Simulation summary

Calculations on Mg6HgO7 (space group R-3m) with HSE06 hybrid DFT yield a calculated E_gap of 2.67 eV.
With HSE06+D3, we obtain for Mg₂Ga₂S₂Se₃ (space group P3̄m1, trigonal) a calculated E_gap of 1.66 eV.
With AM05, we obtain for BaAgGa₃ (space group I4̄m2, tetragonal) a calculated E_gap of 0.00 eV.
Calculations on rock-salt AlP with HISS yield a calculated E_gap of 0.00 eV. When AlP (phase not stated) is measured, the band gap is 2.5 eV (rounded value).
With revPBE0, we obtain for gamma-TeO₂ (uniaxially strained by -3.6% along [100], zero transverse strain) a calculated E_gap of 4.98 eV. Measurements on TeO2 (P41212) find an optical gap of 3.69 eV (from a Tauc plot for an indirect gap, at room temperature, by diffuse reflectance, on a powder).
Calculations on Pb2SnGeAs4 (space group I-4) with DFT (PBEsol) (remark: doubtful: it relaxed to a cell whose proportions differ from the given one's by over 8%) yield a calculated E_gap of 0.00 eV.
Calculations on CuF₃ (space group C2/m, monoclinic) ((001)-plane biaxial strain: -2.4%, cell clamped out of plane) with revM06 yield a calculated E_gap of 5.79 eV.
With DFT (PBEsol), we obtain for K2PbSnAs2 (space group P3m1) a calculated E_gap of 0.34 eV.
Calculations on Hf2GaC (space group R3m) with HSEsol yield a calculated E_gap of 0.00 eV.
Calculations on GaAl2PAs2 (space group Imm2) with HSE06 hybrid DFT yield a calculated E_gap of 2.13 eV.
Calculations on scheelite-type CaMoO₄ (biaxial ε_∥ = +2%, (001) plane) with RS-DDH yield a calculated E_gap of 5.84 eV. As measured, unstrained CaMoO4 (I41/a) has a band gap of 3.87 eV (powder, optical band gap).
Calculations on AlIn3PAsSb2 (space group Cm) with HSE06 hybrid DFT yield a calculated E_gap of 0.61 eV.
With HSE06 hybrid DFT, we obtain for LaPtIn₃ (space group I4mm, tetragonal) a calculated E_gap of 0.00 eV.
Calculations on NaBr₃ (space group P1̄, triclinic) with B1WC yield a calculated E_gap of 2.72 eV.
Calculations on Lu2C3N6 (space group R-3c) (+1.6% uniaxial strain along [1-100]) with RS-DDH yield a calculated E_gap of 6.29 eV.
With B1WC, we obtain for HgSnCl₆ (space group R3̄, rhombohedral) a calculated E_gap of 2.59 eV.
Calculations on ZnGa4P4S (space group R3m) (+0.5% biaxial strain in the (11-20) plane) with vdW-DF2 yield a calculated E_gap of 0.68 eV.
Calculations on hexagonal CdSe ((112̄0)-plane biaxial strain: -1.5%, cell clamped out of plane) with HSE06 hybrid DFT yield a calculated E_gap of 1.64 eV. In experiments on unstrained CdSe (P63mc), the band gap is 1.74 eV (300 K).
Calculations on HfO₂ (space group P4₂/nmc, tetragonal) (uniaxially strained by +4.5% along [001], zero transverse strain) with DD-RSH-CAM yield a calculated E_gap of 7.44 eV. In the lab, unstrained HfO2 (amorphous) shows a band gap of 5.7 eV (electron energy loss spectroscopy).
With HSE06 hybrid DFT, we obtain for ilmenite-type NaNbO3 (space group R-3) a calculated E_gap of 5.66 eV. As measured, NaNbO3 (Pbcm) has a band gap of 3.48 eV.
Calculations on TeO₃ (space group R3̄c, rhombohedral) (biaxial ε_∥ = -1%, (0001) plane) with WC yield a calculated E_gap of 1.54 eV. Experimentally, unstrained TeO3 (VF3-type rhombohedral (phase I, beta-TeO3), R-3c) has a band gap of 3.25 eV (powder).
With DD-PBE0, we obtain for K₂MgH₃F (space group Immm, orthorhombic) (P = 6 GPa) a calculated E_gap of 6.61 eV.
Calculations on V₂MoCr (space group Fm3̄m, cubic) with HSE06 hybrid DFT yield a calculated E_gap of 0.00 eV.
Calculations on Zr₃Se₂Te₄ (space group P3̄m1, trigonal) with HSE06+D3(BJ) yield a calculated E_gap of 0.00 eV.
Calculations on Cd₃In₃P₃Se₂S (space group Cm, monoclinic) (P = 1.5 GPa) with DD-r2SCANH yield a calculated E_gap of 1.80 eV.
Calculations on NiRhAl₂ (space group P3m1, trigonal) with r2SCAN meta-GGA yield a calculated E_gap of 0.00 eV.
Calculations on ordered Mg₀.₂Hg₀.₈S₀.₈Se₀.₂ (space group R3m, rhombohedral) ((0001)-plane biaxial strain: +1.6%, cell clamped out of plane) with PBEsol+D3(BJ) yield a calculated E_gap of 0.00 eV.
Calculations on ordered AgGaS₁.₅Te₀.₅ (space group C2, monoclinic) (biaxial ε_∥ = -3%, (001) plane) with DFT (PBEsol) yield a calculated E_gap of 0.90 eV.
With HSEsol, we obtain for CdPb2SeTe2 (space group I-4m2) a calculated E_gap of 1.40 eV.
With r2SCAN meta-GGA, we obtain for YAlO₃ (space group Imma, orthorhombic) a calculated E_gap of 4.96 eV.
Calculations on roquesite (CuInS₂) with sX-LDA yield a calculated E_gap of 1.28 eV. Experiment gives it a band gap of 1.5 eV (chalcopyrite, 298 K).
Calculations on Zr₃CoNi₂Si₃ (space group P6̄2m, hexagonal) with DFT (PBEsol) yield a calculated E_gap of 0.00 eV.